{"compound": "hafnium silicate", "space_group": "#141", "system": "-1% biaxial strain parallel to (100)", "measured": "HfSiO4 (zircon-type tetragonal, I41/amd): a = 6.572, c = 5.963 Å (earlier structure determination); unstrained HfSiO4 (hafnon, I41/amd): density = 6.976 g/cm³ (X-ray)", "method": "r²SCAN", "c [Å]": 5.912, "crystallographic density D_x [g cm⁻³]": 7.052, "average nearest-neighbor distance ⟨d_NN⟩ [Å]": 1.695, "minimum first-shell distance around Si [Å]": 1.615, "longest Si bond length in the first coordination shell [Å]": 1.616, "strain along the (100) plane normal [%]": 0.508}